Simulation summary

With PBEsol+DMFT, we obtain for an Ir atom occupying a Ru lattice site in NbRuNiAl [I-4m2, tetragonal] (1 of 8 replaced) a maximum long-time d-shell magnetic moment in the paramagnetic phase of 0.130 μ_B and a largest instantaneous d-shell moment m_inst of 1.704 μ_B. With LDA, we obtain for a (110) slab of TiIr8 [I4/mmm, tetragonal] (11.5-Å-thick slab) a near-Fermi-level density of states (DOS, window half-width ≈ 0.2 eV) of 1.232 states/eV per atom. Calculations on Ti4Nb4Mo4Co3Cu [P-43m, cubic] with HISS yield a calculated band gap Eg of 0.00 eV. With PBEsol, we obtain for a (110) slab of HfZr2NbN4 [P4/mmm, tetragonal] (9.0-Å-thick slab) a γ_surf of 1.55 J m⁻². Calculations on a (100) slab of Ag2GeS2Te [Imm2, orthorhombic] (8.3-Å-thick slab) with HISS yield a calculated Eg^dir of 2.283 eV. Calculations on AuHS [Aem2, orthorhombic] with r2SCAN+D3(BJ) yield a lattice constant a of 4.899 Å, a cell parameter along the b axis of 7.076 Å and a cell parameter along the c axis of 6.189 Å. With HSE06, we obtain for a Sb atom occupying a Ge lattice site (site 3 of 3) in SnGe5Te6 [Pm, monoclinic] (1 of 10 replaced) (remark: doubtful: it includes the strain energy of another functional's geometry) an energy of substitution of 0.68 eV. Calculations on a neutral Li interstitial in Li2MgCdBi2 [P-4m2] (24-atom cell) with PBEsol yield a calculated HOMO-LUMO energy gap ΔEHL of 0.000 eV. Calculations on In15Ga9Te12As2Se10 [Cm, monoclinic] (distant pair) with rVV10 (remark: doubtful) yield a cell spin magnetic moment of 0.411 μ_B and a largest local spin magnetic moment μ_spin of 0.038 μ_B. Calculations on a neutral Pd antisite on the Co site in CoPdNiSi6 [P3m1, trigonal] (36-atom simulation cell) with PBEsol yield a near-Fermi-level density of states (DOS, window half-width ≈ 0.4 eV) of 0.241 states/eV per atom. Calculations on a (100) slab of RbCl2 [I4/mmm, tetragonal] (11.2-Å-thick slab) with HSE06 yield an electron affinity χ of 2.93 eV. With r2SCAN, we obtain for Ca4Pd2N [I4/mmm, tetragonal] a lattice constant a of 4.711 Å and a cell parameter along the c axis of 14.71 Å. With r2SCAN, we obtain for a (10-10) slab of Y3Ag2Al [P-3m1, trigonal] (13.1-Å-thick slab) a mean nearest-neighbour distance of 3.015 Å, a slab thickness between the outermost nuclei of 11.66 Å and a shortest interatomic contact of 2.882 Å. Calculations on Cu4TlIn3Te8 [C2, monoclinic] with HSE06 (remark: doubtful: it includes the strain energy of another functional's geometry) yield a formation energy referenced to the I-42d phases of CuInTe2 and CuTlTe2 of 0.241 meV per atom. With AM05, we obtain for Cu2NbVO6 [R3, rhombohedral] (remark: doubtful: it includes the strain energy of another functional's geometry) a formation energy of -1.93 eV atom⁻¹. Calculations on ScAlN2 [P4mm] with HSE06 yield a calculated max. energy gap near EF of 1.327 eV and a calculated HOMO-LUMO energy gap ΔEHL of 1.327 eV. With r2SCAN, we obtain for a neutral Cl vacancy in Mn2SCl2 [C2/m, monoclinic] (30-atom simulation cell) (remark: doubtful) a cell spin magnetic moment of 0.279 μ_B and a largest local spin magnetic moment μ_spin of 4.442 μ_B. With r2SCAN, we obtain for Ge substituting for Ga (next to 2 P and 2 Sb) in AlInGa2PSb3 [Pm] (1 in 8) a lattice constant a of 7.460 Å, a cell parameter along the b axis of 4.325 Å, a cell parameter along the c axis of 7.467 Å, an average distance from the dopant site to its 4 nearest neighbors of 2.678 Å and a relative change in volume per atom of 0.597 %. With r2SCAN+rVV10, we obtain for a (110) slab of Co3Cu4 [Imm2, orthorhombic] (10.1-Å-thick slab) a near-Fermi-level density of states (DOS, window half-width ≈ 0.2 eV) of 0.565 states/eV per atom, a spin polarization near the Fermi level of -45.49 % and a largest local spin magnetic moment μ_spin of 2.024 μ_B. With PBEsol+DMFT, we obtain for BaRuO4F [C2/m, monoclinic] a maximum long-time d-shell magnetic moment in the paramagnetic phase of 0.534 μ_B and a largest instantaneous d-shell moment m_inst of 1.719 μ_B. Calculations on W2Mo [I4/mmm] with EAM (force field) yield a cell volume per atom of 15.9 Å³/atom. Calculations on CoSn2 [I4/mcm, tetragonal] with r2SCAN yield a cell volume per atom of 18.0 Å³/atom. Experimentally, it has a volume of 18.42 Å³/atom (diffraction). Calculations on BaScAuS3 [Cmcm, orthorhombic] with HSE06 yield a calculated Eg^dir of 2.134 eV and an orientationally averaged effective hole mass (harmonic average) of 0.635 m0. Calculations on LiCuAg2ZrSe4 [P-42m, tetragonal] with PBEsol yield a CBM effective mass of 0.25 m0. With LDA, we obtain for a Nb atom occupying a Zr lattice site (site 3 of 3) in Zr5Ti3N8 [P4/mmm, tetragonal] (20% Nb-doped) a near-Fermi-level density of states (DOS, window half-width ≈ 0.4 eV) of 0.390 states/eV per atom. Calculations on CaRuB [P4/nmm] with WC yield a near-Fermi-level density of states (DOS, window half-width ≈ 0.4 eV) of 0.581 states/eV per atom. Calculations on the (110) surface of TaNiAl2 [P4/mmm] (8.0 Å film) with HSE06 (remark: doubtful: it includes the strain energy of another functional's geometry) yield a γ_surf of 2.05 J m⁻². With vdW-DF-C09, we obtain for a sheet of VSnS2Se2 [P2/m] (2 layers) an E_vac − EF of 5.70 eV. With SOGGA, we obtain for a (110) slab of ZnAl [P4/mmm, tetragonal] (9.9-Å-thick slab) (remark: doubtful: it includes the strain energy of another functional's geometry) a γ_surf of 1.21 J m⁻². With r2SCAN, we obtain for a (001)-oriented film of V4Pd5 (approximately 7 Å thick, with Ni on the outermost Pd sites) (remark: doubtful: the cells may be in different spin or electronic states, so their differences needn't come from the stated change) a near-Fermi-level density of states (DOS, window half-width ≈ 0.2 eV) of 0.894 states/eV per atom. Calculations on CaLa2Cu2Al7 [C2/m, monoclinic] with AM05 yield a near-Fermi-level density of states (DOS, window half-width ≈ 0.4 eV) of 0.428 states/eV per atom. Calculations on AgLi2AsTe4 [I-42m, tetragonal] with AM05 (remark: doubtful: it includes the strain energy of another functional's geometry) yield a formation energy of -0.22 eV atom⁻¹.